Calculated properties

Compound & Space group & System & expt. & Functional & Remark & Result \\
\hline
TaCoW2 & F-43m & - & - & DFT (LDA) & not the ground state & net magnetization 0.3 μB/atom \\
trigonal NbWS$_3$Se & P3m1 & - & - & rev-vdW-DF2 & - & DOS near E$_F$ (about ±0.2 eV) 0.463 states/eV per atom \\
rhombohedral KPd$_2$O$_3$ & R-3m & - & - & RPBE & doubtful & CBM effective mass 3.13 m_e \\
rhombohedral ScInO$_3$ & R32 & - & - & DFT-r2SCAN & - & compression modulus 184 GPa \\
monoclinic Mo$_2$SeTe$_3$ & P2$_1$/m & - & - & rev-vdW-DF2 & - & atomic volume 25 Å^3/atom \\
TaNbN2 & Pc & - & - & DFT-PBEsol & - & atomic volume 11 Å^3/atom \\
hexagonal WCrSe$_4$ & P-6m2 & - & - & rev-vdW-DF2 & - & atomic volume 20 Å^3/atom \\
tetragonal NaYBi$_6$ & P4/mmm & - & - & DFT (LDA) & - & formation energy from the elements -0.3 eV atom⁻¹ \\
monoclinic CdHgZn$_3$Te$_5$ & Cc & - & - & DFT-PBEsol & - & atomic volume 30 Å^3/atom \\
trigonal YIn$_2$N$_3$ & P-3m1 & - & - & DFT (LDA) & - & compression modulus 186 GPa \\
monoclinic CuCr$_2$S$_2$Te$_2$ & Cm & - & - & DFT-HSE06 & - & max. atomic spin moment m$_s$ 3.219 μB \\
rhombohedral InGa$_2$AlP$_4$ & R3m & - & - & PET-OMAD-S (machine-learned potential) & - & atomic volume 21 Å^3/atom \\
hexagonal BN & P-6m2 & - & BN (zincblende, F-43m): shear modulus 399 GPa (single crystal, Brillouin scattering); BN (α, P63/mmc): Young's modulus 84.83 GPa (ceramic, 298 K, hot-pressed, parallel to pressing direction) & DFT (LDA) & - & shear modulus (VRH average) 97.08 GPa; Young's modulus (Voigt–Reuss–Hill average) 236.5 GPa; elastic stiffness coefficient c$_{11}$ 907.8 GPa; elastic stiffness coefficient c$_{12}$ 208.2 GPa; elastic stiffness coefficient c$_{13}$ -0.26 GPa \\
rhombohedral Ru$_2$Cu$_5$Al$_5$ & R3 & - & - & PET-OMat-S (machine-learned potential) & without LO-TO splitting & highest optical phonon frequency at Γ 400 cm^-1 \\
tetragonal AuBr & P4$_2$/ncm & - & volume 28.02 Å³/atom (diffraction) & PBE+D3(BJ) & - & atomic volume 27 Å^3/atom \\
GeSi8C3 & Cm & - & - & PET-MAD-S 1.6 (machine-learned potential) & - & atomic volume 16 Å^3/atom \\
Hg5S4Te & I-4m2 & +3% biaxial strain in the (100) plane & - & DFT (LDA) & - & atomic volume 27 Å^3/atom \\
orthorhombic Ag$_5$CuSn$_2$ & Pmm2 & (100) in-plane biaxial strain of -3%, no out-of-plane cell relaxation & - & DFT-PBEsol & - & nearest-neighbor distance averaged over all atoms 2.789 Å; d$_{min}$(Sn–first shell) 2.798 Å; distance from Sn to its farthest first-shell neighbor 2.893 Å \\
trigonal CSi$_3$ & P3 & - & - & GFN1-xTB (tight binding) & - & atomic volume 16 Å^3/atom \\
orthorhombic CrSBr & Pmmn & AFM, alternating (110) planes & - & DFT-r2SCAN & doubtful: it includes the strain energy of another functional's geometry & energy referenced to the state obtained from a ferromagnetic (FM) initial guess 76.02 meV per Cr atom \\
cubic perovskite CaZrO$_3$ & - & at 2.5 gigapascals & CaZrO3 (Pnma) at ambient pressure: Young's modulus 180 GPa (ceramic) & PET-OMat-S (machine-learned potential) & - & shear modulus (VRH average) 85.01 GPa; Young's modulus (Voigt–Reuss–Hill average) 218.0 GPa; elastic stiffness coefficient c$_{11}$ 345.2 GPa; elastic stiffness coefficient c$_{12}$ 77.85 GPa; elastic stiffness coefficient c$_{44}$ 62.27 GPa; Poisson's ratio (Hill) 0.282 \\
diamond (C) & - & +2% equibiaxial strain in (001) & unstrained C (diamond, Fd-3m): band gap 5.5 eV (bulk) & GW (G₀W₀@PBE) & - & theoretical energy band gap 4.8 eV \\
HfPtS$_4$ & - & two-dimensional crystal, both in-plane lattice constants changed by +1.5% & - & DFT-PBE & - & electron affinity (EA) 5.2 eV \\
Ga4SeS3 & Pm & - & - & PET-MAD-S 1.6 (machine-learned potential) & doubtful: it relaxed to a cell whose proportions differ from the given one's by over 8%; without LO-TO splitting & highest optical phonon frequency at Γ 393 cm^-1 \\
GaAlN2 & P3m1 & P3m1 order with 50% unlike pairs & - & revPBE+D3(BJ) & doubtful: it includes the strain energy of another functional's geometry & energy measured from that of the P3m1 ordering with an unlike-pair fraction of 33% 0.992 meV per atom \\
orthorhombic Lu$_3$Fe$_2$Si$_3$ & Cmcm & - & - & DFT-PBE & - & max. atomic spin moment m$_s$ 0.000 μB \\
trigonal Ti$_2$VCu$_3$ & P3m1 & at 4 gigapascals & - & DFT (LDA) & - & relative change in volume ΔV/V$_0$ -2.418 % \\
rhombohedral TiMoN$_2$ & R-3m & - & - & DFT-PBE & - & unit cell dimension a 3.008 Å; c 15.09 Å; ρ 7.240 g/cm3; nearest-neighbor distance averaged over all atoms 2.123 Å; d$_{min}$(Ti–first shell) 2.101 Å; distance from Ti to its farthest first-shell neighbor 2.101 Å \\
SbVSe$_4$ & - & two-dimensional crystal & - & DFT-PBE & - & net magnetization 0.2 μB/atom \\
monoclinic CaFe$_4$O$_7$ & C2/c & - & - & PBE+U & - & net magnetization 0.0 μB/atom \\
Pt2Ni6GeSi7 & Pm & -2% biaxial strain in the (001) plane & - & DFT (LDA) & - & DOS near E$_F$ (about ±0.4 eV) 0.327 states/eV per atom \\
orthorhombic AlNbO$_4$ & Pbcn & - & - & DFT-r2SCAN & - & distance from Nb to its farthest first-shell neighbor 2.099 Å \\